Calculated properties

Ga₆PdSr (space group P4/mmm) was studied in r2SCAN, where its rigidity modulus equals 30.5 GPa, its modulus of elasticity in tension equals 80.3 GPa, its Poisson's ratio (μ) equals 0.31, its ρ_calc equals 6.56 g/cc, its inverse volume compressibility equals 71.7 GPa and its elastic anisotropy (universal index) equals 0.15. GaInBaF₆ (space group P3m1) was studied in r2SCAN, where its rigidity modulus equals 19.9 GPa, its modulus of elasticity in tension equals 52.4 GPa, its Poisson's ratio (μ) equals 0.31, its ρ_calc equals 5.39 g/cc, its inverse volume compressibility equals 44.4 GPa and its elastic anisotropy (universal index) equals 0.22. Within r2SCAN+U, MnCsF₄ (space group P4/n) is found to have a rigidity modulus of 19.9 GPa, a modulus of elasticity in tension of 51.4 GPa, a Poisson's ratio (μ) of 0.29, a ρ_calc of 4.35 g/cc, an inverse volume compressibility of 41.1 GPa and an elastic anisotropy (universal index) of 0.41. In the lab, it shows a bulk modulus of 25 GPa (powder, 295 K, energy-dispersive X-ray diffraction under pressure). Within r2SCAN, BaCu10P4 (space group C2/m) is found to have a rigidity modulus of 41.3 GPa, a modulus of elasticity in tension of 109 GPa, a Poisson's ratio (μ) of 0.33, a ρ_calc of 6.96 g/cc, an inverse volume compressibility of 103 GPa and an elastic anisotropy (universal index) of 0.38. Within r2SCAN, Pt₃TiSc₂ (space group Immm) is found to have a rigidity modulus of 53.3 GPa, a modulus of elasticity in tension of 143 GPa, a Poisson's ratio (μ) of 0.35, a ρ_calc of 11.4 g/cc, an inverse volume compressibility of 155 GPa and an elastic anisotropy (universal index) of 0.51. Within r2SCAN, LaY2Co4Ga2 (space group C2/m) is found to have a rigidity modulus of 33.0 GPa, a modulus of elasticity in tension of 87.6 GPa, a Poisson's ratio (μ) of 0.33, a ρ_calc of 6.78 g/cc, an inverse volume compressibility of 82.5 GPa and an elastic anisotropy (universal index) of 1.3. Within r2SCAN, PbZnCa (space group P6₃mc) is found to have a rigidity modulus of 34.9 GPa, a modulus of elasticity in tension of 83.7 GPa, a Poisson's ratio (μ) of 0.20, a ρ_calc of 6.98 g/cc, an inverse volume compressibility of 45.5 GPa and an elastic anisotropy (universal index) of 0.21. NiDy₂As₂ (space group P6₃/mmc) was studied in r2SCAN, where its rigidity modulus equals 55.4 GPa, its modulus of elasticity in tension equals 141 GPa, its Poisson's ratio (μ) equals 0.27, its ρ_calc equals 8.67 g/cc, its inverse volume compressibility equals 103 GPa and its elastic anisotropy (universal index) equals 0.17. Within r2SCAN, RhMnLaSi₂ (space group I-4m2) is found to have a rigidity modulus of 75.2 GPa, a modulus of elasticity in tension of 186 GPa, a Poisson's ratio (μ) of 0.24, a ρ_calc of 6.59 g/cc, an inverse volume compressibility of 118 GPa and an elastic anisotropy (universal index) of 0.20. Within r2SCAN, TiRhBiO₆ (space group P312) is found to have a rigidity modulus of 74.8 GPa, a modulus of elasticity in tension of 183 GPa, a Poisson's ratio (μ) of 0.22, a ρ_calc of 7.14 g/cc, an inverse volume compressibility of 107 GPa and an elastic anisotropy (universal index) of 0.38. Within r2SCAN, Gd₃Se₄O₁₂F (space group P6₃mc) is found to have a rigidity modulus of 30.7 GPa, a modulus of elasticity in tension of 77.1 GPa, a Poisson's ratio (μ) of 0.26, a ρ_calc of 5.06 g/cc, an inverse volume compressibility of 53.0 GPa and an elastic anisotropy (universal index) of 0.02. Within r2SCAN+U, Mn₃Zn₂O₈ (space group P6₃mc) is found to have a rigidity modulus of 69.4 GPa, a modulus of elasticity in tension of 183 GPa, a Poisson's ratio (μ) of 0.32, a ρ_calc of 5.31 g/cc, an inverse volume compressibility of 163 GPa and an elastic anisotropy (universal index) of 1.0. Measurements on Mn3Zn2O8 (ordered spinel) find a density of 5.06 g/cm³ (X-ray density). Within r2SCAN+rVV10, La6SiSb2S3 (space group C2/m) is found to have a rigidity modulus of 38.8 GPa, a modulus of elasticity in tension of 97.7 GPa, a Poisson's ratio (μ) of 0.26, a ρ_calc of 5.67 g/cc, an inverse volume compressibility of 68.1 GPa and an elastic anisotropy (universal index) of 1.3. La2ZnGa7 (space group P-4m2) was studied in r2SCAN, where its rigidity modulus equals 35.5 GPa, its modulus of elasticity in tension equals 92.1 GPa, its Poisson's ratio (μ) equals 0.30, its ρ_calc equals 6.87 g/cc, its inverse volume compressibility equals 75.1 GPa and its elastic anisotropy (universal index) equals 1.1. Within r2SCAN, ordered YNi₂Ge₁.₅Si₀.₅ (space group P-4m2) is found to have a rigidity modulus of 61.1 GPa, a modulus of elasticity in tension of 160 GPa, a Poisson's ratio (μ) of 0.31, a ρ_calc of 7.08 g/cc, an inverse volume compressibility of 138 GPa and an elastic anisotropy (universal index) of 0.42. Bi₃Te₂Se₂ (space group C2/m) was studied in r2SCAN+rVV10, where its rigidity modulus equals 9.7 GPa, its modulus of elasticity in tension equals 26.5 GPa, its Poisson's ratio (μ) equals 0.37, its ρ_calc equals 7.51 g/cc, its inverse volume compressibility equals 32.3 GPa and its elastic anisotropy (universal index) equals 1.4. IrRuCoV (space group Pmmm) was studied in r2SCAN, where its rigidity modulus equals 145 GPa, its modulus of elasticity in tension equals 369 GPa, its Poisson's ratio (μ) equals 0.27, its ρ_calc equals 13.1 g/cc, its inverse volume compressibility equals 272 GPa and its elastic anisotropy (universal index) equals 1.1. Within r2SCAN+rVV10, Bi₂Sr₅O₂ (space group P4/mmm) is found to have a rigidity modulus of 27.7 GPa, a modulus of elasticity in tension of 69.6 GPa, a Poisson's ratio (μ) of 0.26, a ρ_calc of 5.75 g/cc, an inverse volume compressibility of 47.5 GPa and an elastic anisotropy (universal index) of 0.84. LiAl2(OH)6Cl (space group P63/mcm) was studied in r2SCAN+rVV10, where its rigidity modulus equals 26.2 GPa, its modulus of elasticity in tension equals 67.3 GPa, its Poisson's ratio (μ) equals 0.29, its ρ_calc equals 2.08 g/cc, its inverse volume compressibility equals 48.2 GPa and its elastic anisotropy (universal index) equals 4.0. Within r2SCAN+rVV10, C₂H₁₂Cl₄N₄O₂OsS₂ (space group P-4) is found to have a rigidity modulus of 8.5 GPa, a modulus of elasticity in tension of 22.1 GPa, a Poisson's ratio (μ) of 0.31, a ρ_calc of 2.69 g/cc, an inverse volume compressibility of 18.2 GPa and an elastic anisotropy (universal index) of 1.4. Within r2SCAN+U, Mo₃Sr₄O₁₀ (space group Immm) is found to have a rigidity modulus of 81.2 GPa, a modulus of elasticity in tension of 209 GPa, a Poisson's ratio (μ) of 0.29, a ρ_calc of 5.79 g/cc, an inverse volume compressibility of 161 GPa and an elastic anisotropy (universal index) of 0.49. Within r2SCAN, Pd2Pt4Bi (space group C2/m) is found to have a rigidity modulus of 27.5 GPa, a modulus of elasticity in tension of 78.7 GPa, a Poisson's ratio (μ) of 0.43, a ρ_calc of 17.3 g/cc, an inverse volume compressibility of 185 GPa and an elastic anisotropy (universal index) of 6.8. Within r2SCAN, Sr2MnN3 (space group Cmce) is found to have a rigidity modulus of 49.1 GPa, a modulus of elasticity in tension of 126 GPa, a Poisson's ratio (μ) of 0.28, a ρ_calc of 4.87 g/cc, an inverse volume compressibility of 95.5 GPa and an elastic anisotropy (universal index) of 0.65. In₂MnCuTe₄ (space group I-42m) was studied in r2SCAN+rVV10, where its rigidity modulus equals 8.7 GPa, its modulus of elasticity in tension equals 24.4 GPa, its Poisson's ratio (μ) equals 0.40, its ρ_calc equals 5.57 g/cc, its inverse volume compressibility equals 39.1 GPa and its elastic anisotropy (universal index) equals 0.25.